Computed values

Q: What does r2SCAN give for the (101) facet of Br3CdRb [Pnma]?
A: The semilocal IP is 6.84 eV and the EA (semi-local DFT) is 3.35 eV.

Task: estimate the r2SCAN+rVV10 result for the (110) facet of TeZn (atoms: as cut, against: water).
Answer: semilocal IP 5.07 eV and EA (semi-local DFT) 3.13 eV
Measurements on it find an ionisation energy of 5.76 eV ((110) face). Measurements on TeZn (cubic, F-43m) find an electron affinity of 3.53 eV (298 K).

Task: estimate the r2SCAN+rVV10 result for the (100) surface of MgAl2O4 spinel [Fd-3m] (atoms: as cut) (remark: a learned potential puts a cut that couldn't be used 0.15 J/m² lower).
Answer: semilocal IP 4.82 eV and EA (semi-local DFT) -1.39 eV

Task: estimate the r2SCAN+rVV10 result for the (010) facet of GeO4Ti [Cmmm] (against: TiO2).
Answer: semilocal IP 8.21 eV and EA (semi-local DFT) 6.50 eV

Task: estimate the r2SCAN+rVV10 result for the (010) facet of InLiSe2 [Pna21] (atoms: as cut).
Answer: semilocal IP 5.65 eV and EA (semi-local DFT) 3.48 eV

Task: estimate the r2SCAN+rVV10 result for the (100) facet of Cu2HgIn2S5 [C2221].
Answer: semilocal IP 4.71 eV and EA (semi-local DFT) 4.41 eV

Task: estimate the r2SCAN+rVV10 result for the (100) surface of CdAlSbTe [Pmn21] (against: water).
Answer: semilocal IP 5.26 eV and EA (semi-local DFT) 3.81 eV

Task: estimate the r2SCAN+rVV10 result for the (100) facet of MoO6Sr2Zn [P21/c].
Answer: semilocal IP 6.47 eV and EA (semi-local DFT) 3.98 eV

Q: What does r2SCAN+rVV10 give for the (110) facet of CuFNbO3 [P-1] (remark: about 1.1 eV less on a face of like energy)?
A: The semilocal IP is 7.70 eV and the EA (semi-local DFT) is 6.57 eV.

Q: What does r2SCAN give for the (110) surface of AgMg2GaSe4 [Pmn21] (remark: about 0.3 eV less on a face of like energy)?
A: The semilocal IP is 6.10 eV and the EA (semi-local DFT) is 4.03 eV.

Task: estimate the r2SCAN+rVV10 result for the (001) surface of BaSn3S4 [P21/m].
Answer: semilocal IP 4.56 eV and EA (semi-local DFT) 3.72 eV

Task: estimate the r2SCAN result for the (100) facet of CaLi2O4Si [I-42m].
Answer: semilocal IP 7.92 eV and EA (semi-local DFT) 1.71 eV

Q: What does r2SCAN give for the (010) surface of M-YTaO4 [C2/c] (atoms: as cut, against: SiC)?
A: The semilocal IP is 7.73 eV and the EA (semi-local DFT) is 3.10 eV.

Q: What does r2SCAN+rVV10 give for the (100) facet of BLiO5U [P21/c] (atoms: as cut)?
A: The semilocal IP is 5.45 eV and the EA (semi-local DFT) is 3.08 eV.

Task: estimate the r2SCAN+U+rVV10 result for the (110) facet of trirutile-type NiO6Sb2.
Answer: semilocal IP 8.39 eV and EA (semi-local DFT) 6.42 eV

Q: What does r2SCAN+rVV10 give for the (110) facet of HgMgP4Si2 [I-4] (against: GaP) (remark: from the mean of two faces 0.4 eV apart)?
A: The semilocal IP is 5.68 eV and the EA (semi-local DFT) is 3.92 eV.